At the r2SCAN+U level, NiIrTeO6 in P-31c shows an atomic volume of 11.1 Å^3/atom.

At the r²SCAN level, PuNiGa intermetallic in P-62m shows an atomic volume of 17.6 Å^3/atom.

According to r²SCAN, CaP7 (calcium phosphide) in P2_1/c has an atomic volume of 20.6 Å^3/atom.

According to r²SCAN, Mo4Rh5Zn intermetallic in P4/mmm has an atomic volume of 14.3 Å^3/atom.

According to r2SCAN+rVV10, CsAcMnSe3 (cesium actinium manganese selenide) in Cmcm has an atomic volume of 34.6 Å^3/atom.

According to r²SCAN, ZnGa4Al4 intermetallic in I4/mmm has an atomic volume of 16.3 Å^3/atom.

According to r²SCAN, GdScSi in I4/mmm has an atomic volume of 23.2 Å^3/atom.

At the r2SCAN+U level, YCd2NpO6 (yttrium cadmium neptunium oxide) in R3 shows an atomic volume of 14.3 Å^3/atom.

At the r2SCAN+rVV10 level, AgAlSnTe4 (silver aluminum tin telluride) in I-4 shows an atomic volume of 33.0 Å^3/atom.

At the r²SCAN level, La12Co5Sn in Immm shows an atomic volume of 28.2 Å^3/atom.

At the r²SCAN level, Nb14MoIr intermetallic in P4/mmm shows an atomic volume of 17.5 Å^3/atom.

At the r²SCAN level, Zr5Fe2Pd intermetallic in I4/mcm shows an atomic volume of 18.9 Å^3/atom.

At the r²SCAN level, NdCu9Sn4 intermetallic in I4/mcm shows an atomic volume of 16.1 Å^3/atom.

According to r²SCAN, Nd3Zn11 in Immm has an atomic volume of 18.4 Å^3/atom.

At the r²SCAN level, V6SiC4 in Cmcm shows an atomic volume of 10.2 Å^3/atom.

According to r²SCAN, Sc3TiC2S2 in P3m1 has an atomic volume of 14.5 Å^3/atom.

At the r²SCAN level, ErBi2O4I in P4/mmm shows an atomic volume of 18.3 Å^3/atom. Experiment gives ErBi2O4I (P4/mmm) a volume of 18.07 Å³/atom (diffraction).

At the r2SCAN+U level, Rb2TlCo2F7 (rubidium thallium cobalt fluoride) in Imm2 shows an atomic volume of 15.7 Å^3/atom.

At the r2SCAN+rVV10 level, Ca6BiSb3 (calcium bismuth antimonide) in Cmc2_1 shows an atomic volume of 35.8 Å^3/atom.

According to r²SCAN, Hf4Al3C6 (hafnium aluminum carbide) in P6_3/mmc has an atomic volume of 12.0 Å^3/atom.

At the r2SCAN+rVV10 level, Ba2AlTiTe5 (barium aluminum titanium telluride) in Cmc2_1 shows an atomic volume of 33.6 Å^3/atom.

According to r2SCAN+rVV10, Y2SbAs in R-3m has an atomic volume of 26.9 Å^3/atom.

At the r²SCAN level, Cs2Sb3O8 in C2/m shows an atomic volume of 18.7 Å^3/atom.

At the r²SCAN level, Bi3ScMo2O12 (bismuth scandium molybdenum oxide) in C2/c shows an atomic volume of 14.1 Å^3/atom.

At the r²SCAN level, Hf4GaC2P in P-6m2 shows an atomic volume of 15.7 Å^3/atom.

At the r²SCAN level, TlRu(SO4)2 in C2/m shows an atomic volume of 14.4 Å^3/atom.

According to r2SCAN+U, Cs2Zn3PuF12 (cesium zinc plutonium fluoride) in C2/m has an atomic volume of 17.2 Å^3/atom.

According to r2SCAN+rVV10, C6H6N2O2 in P21/c has an atomic volume of 9.2 Å^3/atom. In the lab, it shows a volume of 10.03 Å³/atom (298 K, diffraction).

According to r²SCAN, Sr3Ga2Ge2 (strontium gallium germanide) in C2/m has an atomic volume of 27.8 Å^3/atom.

According to r2SCAN+rVV10, KLiZnCl4 (potassium lithium zinc chloride) in P2_1/m has an atomic volume of 23.9 Å^3/atom.

According to r²SCAN, PdPt5Bi intermetallic in P4/mmm has an atomic volume of 17.6 Å^3/atom.

According to r2SCAN+U, Sr2CdPuO6 (strontium cadmium plutonium oxide) in P2_1/c has an atomic volume of 14.8 Å^3/atom.